According to PET-OMAD-S (machine-learned potential), zirconium molybdenum phosphide (ZrMoP₂) (Imm2) (+1.5% uniaxial strain along [001]) has an energy relative to the unstrained structure of 1.938 meV/atom and an axial stress under uniaxial loading (tensile positive) of 2.562 GPa.
According to GLLB-SC, ordered Ba₀.₅Ca₀.₅TiO₃ (Amm2) (on the lattice of BaSrTi2O6) has a calculated bandgap of 4.1 eV.
At the GGA-PBE level, ordered Al₀.₂₅Ga₀.₇₅Sb (P3m1) (at 4 GPa) (remark: doubtful: the gap is so narrow that the bands may be inverted) shows a m_h* (harmonic average over directions) of 0.080 m_0.
According to EAM (force field), NiPtAl₅ intermetallic (R3m) (remark: doubtful: it relaxed to a cell whose proportions differ from the given one's by over 8%) has a VRH shear modulus G of 36.50 GPa, a Young's modulus E in the Hill approximation of 96.65 GPa, a single-crystal elastic constant C11 of 177.3 GPa, a single-crystal elastic constant C12 of 87.96 GPa, a single-crystal elastic constant C13 of 62.75 GPa and a single-crystal elastic constant C33 of 96.35 GPa.
At the r2SCAN meta-GGA level, strontium vanadium ruthenium oxide (Sr₂VRuO₆) (P1̄) shows a maximum site-projected spin moment of 1.200 μ_B.
At the DFT-LDA level, Zr2GeO3 (P-6m2) shows a N(E) within ~0.2 eV of E_F of 0.487 states/eV per atom.
According to GGA-PBE, magnesium zinc oxide (MgZn₅O₆) (Cm) (-0.75% biaxial strain in the (001) plane) has a m_h* (harmonic average over directions) of 0.590 m_0, an energy relative to the unstrained structure of 0.792 meV/atom and an average in-plane stress (σ_xx + σ_yy)/2 (tensile > 0) of -1.261 GPa.
At the PET-MAD-S 1.6 (machine-learned potential) level, indium gallium aluminum nitride (InGaAlN₃) (Cm) (remark: without LO-TO splitting) shows a maximum zone-center phonon frequency (no LO-TO splitting) of 708 cm⁻¹.
According to WC, Sc2LuAlO6 (R3) has a calculated bandgap of 4.3 eV.
At the PET-OMat-S (machine-learned potential) level, MgCu2-type BaPd₂ shows a bulk modulus B of 70 GPa.
Experiment gives SnO2 (P42/mnm) a volume of 11.92 Å³/atom (diffraction). According to rigid-ion Morse (force field), rutile SnO₂ has a volume per atom of 12 Å³/atom.
At the GGA-PBEsol level, ordered CsSnBr₁.₅I₁.₅ (Cmmm) (-1.5% uniaxial strain along [100], other dimensions held) shows a mean nearest-neighbour (NN) spacing of 3.123 angstrom, a shortest Cs–neighbor distance in the first coordination shell of 3.838 angstrom and a longest Cs–neighbour distance in the first coordination sphere of 4.895 angstrom.
At the GGA-PBE level, BiScO3 (P4mm) (on the lattice of BiFeO3) shows a calculated bandgap of 1.3 eV.
At the GGA-PBE level, ordered Cd₀.₅Zn₀.₅S (P4̄m2) (at 4.5 GPa) shows a m_h* (harmonic average over directions) of 0.339 m_0.
At the DFT-LDA level, iron cobalt silicide (Fe₃Co₃Si₂) (R3m) (+0.5% biaxial strain in the (0001) plane) shows an out-of-plane strain normal to (0001) of -0.320 %.
According to MEAM (force field), CoFe (P-6m2) (-0.5% biaxial strain in the (0001) plane) has a frequency of the lowest Γ-point optical mode (negative values denote imaginary frequencies) of 148.3 cm⁻¹.
At the GGA-PBE level, ordered Hf₀.₅Zr₀.₅TiNbN₃ (P3m1) (+2.4% biaxial strain in the (0001) plane) shows a N(E) within ~0.4 eV of E_F of 0.406 states/eV per atom.
At the DFT-LDA level, a free-standing 2D crystal of gallium telluride (GaTe) (+1.6% biaxial strain in its plane) shows a m_h* (harmonic average over directions) of 1.709 m_0, an energy relative to the unstrained structure of 4.540 meV/atom and an avg. in-plane σ_2D (tension > 0) of 1.237 N/m.
According to MACE-MPA-0 (machine-learned potential), hafnium zirconium niobium nitride (HfZr₂Nb₂N₅) (R3m) (-1.6% biaxial strain in the (0001) plane) has a volume per atom of 11 Å³/atom.
According to DFT-LDA, SiIn (Pm3̄m) (remark: doubtful: it includes the strain energy of another functional's geometry) has an energy relative to the I4̄m2 phase of 95.41 meV/atom.
According to DFT-LDA, Cd6S2SeTe3 (Cm) (+1% biaxial strain in the (001) plane) has a conduction-band effective mass of 0.06 m_0.
At the SevenNet-l3i5+D3(BJ) (machine-learned potential) level, ordered AlTe₀.₂₅Se₀.₅S₀.₂₅ (P3m1) shows a VRH shear modulus G of 11.85 GPa, a Young's modulus E in the Hill approximation of 30.29 GPa, a single-crystal elastic constant C11 of 70.05 GPa, a single-crystal elastic constant C12 of 24.18 GPa, a single-crystal elastic constant C13 of 8.83 GPa and a single-crystal elastic constant C33 of 21.47 GPa.
According to PBE+U, Rb6NiO4 (P63mc) has a calculated band gap on the k-point mesh, which may exceed the true gap (0 if below 0.1 eV) of 0.99 eV.
According to GW (G₀W₀@PBE), ordered InGa₀.₅Al₀.₅S₃ (P6̄m2) has a calculated smallest direct gap of 1.251 eV.